Crystal	Symmetry	System	observed	Functional	Atomic volume [Å3/atom]
CS2	Pa-3	-1.6% biaxial strain in the (001) plane	-	SevenNet-l3i5+D3(BJ) (machine-learned potential)	25.9
Zr4Fe7Ge6	Im-3m, cubic	(001) plane strained biaxially by +1.5%	-	r²SCAN	15.5
Pd2Co3Ni2	R3m, rhombohedral	(11-20) plane strained biaxially by -2%	-	EAM (force field)	12.1
C4H5NO3	P2_12_12_1, orthorhombic	under 4 GPa	C4H5NO3 (P212121) at ambient pressure: volume = 9.60 Å³/atom (295 K, diffraction)	SevenNet-0+D3(BJ) (machine-learned potential)	7.7
SrMoPO2	P4/mmm, tetragonal	under 4 GPa	-	PET-MAD-S 1.6 (machine-learned potential)	15.3
NaCd2InS4	Pmm2, orthorhombic	-	-	PBEsol	25.6
K4SnPb3Br12	I4/m, tetragonal	-	-	PBEsol	36.9
VPd2	Immm, orthorhombic	(010) plane strained biaxially by -1%	unstrained VPd2 (Immm): volume = 14.18 Å³/atom (diffraction)	MEAM (force field)	14.4